Computed values

Measurements on BaO (Fm-3m) at ambient pressure find a C11 of 125.7 GPa (single crystal, 293 K, ultrasonic), a C12 of 49 GPa and a C44 of 34 GPa (single crystal, single-crystal ultrasonics). Measurements on BaO (rock salt, Fm-3m) at ambient pressure find a shear modulus of 36.7 GPa (280 K, adiabatic, Hill average of single-crystal constants, ultrasonic pulse) and a Poisson's ratio of 0.297 (298 K, adiabatic, Hill average of single-crystal constants, ultrasonic pulse).
Q: What does PET-OMAD-S (machine-learned potential) give for rock-salt barium oxide (Fm-3m, cubic) (at p = 3 GPa)?
A: The Hill shear modulus is 40.15 GPa, the modulus of elasticity (Hill average) is 103.7 GPa, the elastic stiffness c11 is 157.5 GPa, the elastic stiffness c12 is 45.17 GPa, the elastic stiffness c44 is 31.99 GPa and the Poisson's ratio from the Hill-averaged bulk and shear moduli is 0.291.

When SrS (NaCl structure, Fm-3m) at ambient pressure is measured, the smallest direct gap is 4.83 eV (2 K, at X).
Task: estimate the GW (G₀W₀@PBE) result for rock-salt strontium sulfide (Fm-3m, cubic) (at p = 4 GPa).
Answer: computed smallest direct gap 4.381 eV

Task: estimate the DFT-HSE06 result for ordered Mg2Si0.5Ge0.5 (P4/mmm, tetragonal).
Answer: computed E_gap 0.42 eV

In experiments on unstrained ScN (Fm-3m), the volume is 11.39 Å³/atom (diffraction).
Q: What does DFT-PBEsol give for rock-salt scandium nitride ([001] axis strained uniaxially by -1%)?
A: The cell volume per atom is 11.1 A^3/atom.

Q: What does DFT-PBEsol give for LiYTe2 (R-3m, rhombohedral)?
A: The formation energy per atom is -1.31 eV/atom.

In experiments on AgGaS2 (I-42d), the bulk modulus is 60 GPa (give or take 8, by high-pressure x-ray diffraction).
Task: estimate the DFT-PBEsol result for chalcopyrite silver gallium sulfide (I-42d, tetragonal).
Answer: bulk modulus K 73 GPa

Q: What does DFT-PBEsol give for lutetium (Lu) (P63/mmc, hexagonal) (+3% biaxial strain parallel to (0001))?
A: The in-plane ρλ product is 14.45 10⁻¹⁶ Ω m², the c-axis resistivity scaling figure of merit (ρ0λ) is 6.020 10⁻¹⁶ Ω m², the energy relative to the unstrained structure is 16.74 meV/atom and the direction-averaged in-plane stress σip (positive for tension) is 3.192 GPa.

Task: estimate the SCAN result for LiTlGe (F-43m, cubic).
Answer: cell volume per atom 21.8 A^3/atom

Q: What does PET-OMAD-S (machine-learned potential) give for calcium metatantalate (CaTa2O6) (P-31m, trigonal)?
A: The lowest zone-centre optic mode frequency (negative when imaginary) is 26.72 cm⁻¹, the mean κ_lat (T = 300 K) is 4.280 W/m·K, the phonon thermal conductivity perpendicular to the c-axis at room temperature is 5.113 W/m·K, the c-axis lattice thermal conductivity at room temperature is 2.614 W/m·K and the mean κ_lat of the monoisotopic crystal at room temperature is 4.291 W/m·K.

Experiment gives TaAl3 (I4/mmm) at ambient pressure a resistivity of 141.9 μΩ cm.
Q: What does DFT-r2SCAN give for D022 tantalum trialuminide (at p = 6 GPa) (remark: doubtful)?
A: The bulk resistivity at room temperature is 19.4 uOhm cm.

When TaAs2 (C2/m) is measured, the highest zone-centre phonon is 286 cm⁻¹ (by Raman scattering, on a single crystal).
Task: estimate the PET-OMAD-S (machine-learned potential) result for TaAs2 (C2/m) (remark: without LO-TO splitting).
Answer: highest Γ-point phonon frequency 265 cm⁻¹

Task: estimate the optB86b-vdW result for Al2BP3 (I-4m2) (+0.5% uniaxial strain along [100]).
Answer: me* 0.34 m0

Task: estimate the DFT-r2SCAN result for Au (Fm-3m).
Answer: mean density of states in a window of roughly ±0.2 eV centred on EF 0.271 states/eV per atom and ⟨vF⟩ 14.23 10⁵ m/s

Q: What does DFT-r2SCAN give for Ti2MoCN2 (I4/mmm, tetragonal) (remark: without LO-TO splitting)?
A: The highest Γ-point phonon frequency is 625 cm⁻¹.

Task: estimate the DFT-r2SCAN result for fluorite-type cobalt disilicide ([001] axis strained uniaxially by -3%).
Answer: in-plane ρλ product 8.957 10⁻¹⁶ Ω m², c-axis resistivity scaling figure of merit (ρ0λ) 9.938 10⁻¹⁶ Ω m², energy relative to the unstrained structure 5.504 meV/atom and uniaxial stress (tension positive) -4.933 GPa

Q: What does GFN1-xTB (tight binding) give for ordered In0.5Ga0.5N (R3m, rhombohedral) ([0001] axis strained uniaxially by +1.2%)?
A: The cell volume per atom is 15.0 A^3/atom.